Computed values

Formula  Symmetry  Case  Functional  Volume [Å³/atom]  experimental value
Co19O20  P-1  -  r2SCAN+U  9.8  -
Fe3Sb4O6F6  R3m  -  r2SCAN+U  15.0  -
KInSnTe4  I-4  -  DFT (r2SCAN)  41.5  -
Ti3Ni20Si6  Fm-3m  -  DFT (r2SCAN)  11.6  -
Mn3Fe  P6_3/mmc  no spin  DFT-PBE  10.6  -
Li3Ru4Rh2Si3  I4/mmm  -  DFT (r2SCAN)  11.9  -
TlScSnS3  P3m1  -  DFT (r2SCAN)  24.4  -
LaB3C3  Pm-3n  -  DFT-PBE  8.4  -
FeGe2S5  Ccc2  -  DFT (r2SCAN)  33.8  -
Ba2HfMoO6  I4/mmm  -  r2SCAN+U  14.1  -
Sm2CrN3  Immm  -  DFT-PBE  13.8  -
AgBa2O3  Immm  -  hybrid DFT (HSE06)  18.1  -
LaPt2Si  Cmcm  -  DFT-PBE  20.2  -
Cu2MgO4  C2/m  -  DFT (r2SCAN)  10.1  -
KCaAs  F-43m  -  r2SCAN+rVV10  32.5  -
MnPd2F6  Aea2  -  r2SCAN+U  12.4  -
NaCaP  P-62m  -  DFT (r2SCAN)  22.6  -
Ta3W5C7  P4/mmm  -  DFT (r2SCAN)  11.1  -
LiMnAs  P4/nmm  -  DFT-PBE  17.5  volume 18.72 Å³/atom (diffraction)
MgAl2S4  Pmn2_1  -  DFT (r2SCAN)  22.1  MgAl2S4 (Pnma): volume 19.10 Å³/atom (diffraction)
BaPtO3  P6_3/mmc  -  DFT (r2SCAN)  14.4  -
RbGdF4  P4/mmm  -  DFT (r2SCAN)  16.8  -
RbAuF4  P4/mbm  -  DFT (r2SCAN)  18.9  RbAuF4 (I4/mcm): volume 18.86 Å³/atom (diffraction)
VMoRe2  Fm-3m  no spin  DFT (r2SCAN)  14.5  -